Computed values

Calculations on InGa4Al2As7 in R3m, #160 with SCAN yield a calculated bandgap energy of 0.53 eV.

Calculations on MnIr3Pd in Imm2, #44 (at the lattice parameters of MnCo3Pd) with DFT (LDA) yield a calculated bandgap energy of 0.00 eV.

Calculations on Ba2NiPtS6 in P3m1, #156 with DFT-HSE06 (remark: doubtful) yield a calculated bandgap energy of 0.75 eV.

Calculations on AgCuCdSiTe4 in I-4, #82 ((001) in-plane biaxial strain of +0.8%) with HSEsol yield a calculated bandgap energy of 1.03 eV.

Calculations on Hf5Mn4Co in P4/mmm, #123 with BLYP yield a calculated bandgap energy of 0.00 eV.

Calculations on Zr2Co3Ni in R-3m (+1.5% biaxial strain in the (10-10) plane) with optB88-vdW yield a calculated bandgap energy of 0.00 eV.

Calculations on AsOF in Cc, #9 ((100) in-plane biaxial strain of +1%) with DD-r2SCANH yield a calculated bandgap energy of 7.52 eV.

With mTASK, we obtain for CsKTeSe in P3m1, #156 (-1.2% uniaxial deformation along [11-20]) a calculated bandgap energy of 2.11 eV.

With TASK, we obtain for Co3Ga in Immm, #71 a calculated bandgap energy of 0.00 eV.

With RS-DDH+SOC, we obtain for Kr in Im-3m, #229 a calculated bandgap energy of 11.63 eV. Experimentally, Kr (solid, Fm-3m) has a band gap of 11.7 eV (20 K, optical absorption).

With DFT-r2SCAN, we obtain for AlMo5 in Cmmm, #65 ((010) in-plane biaxial strain of +1.5%) a calculated bandgap energy of 0.00 eV.

Calculations on BaIn6Si2 in P4/mmm (on the lattice of BaIn6Al2) with HSE03+SOC yield a calculated bandgap energy of 0.00 eV.

With GW (G0W0@r2SCAN), we obtain for Cr2Se2ClI in Pmm2 (+2% biaxial strain in the (001) plane) a calculated bandgap energy of 1.46 eV.

Calculations on TaMnNi6 in P4/mmm with DFT-HSE06 yield a calculated bandgap energy of 0.00 eV.

Calculations on YTaN2O in P3_221, #154 with HLE17 yield a calculated bandgap energy of 2.02 eV. Measurements on YTaN2O (alloy, Pnma) find a band gap of 2.1 eV (diffuse reflectance).

Calculations on MgH12TeO9 in R3, #146 with DFT-HSE06 yield a calculated bandgap energy of 5.93 eV.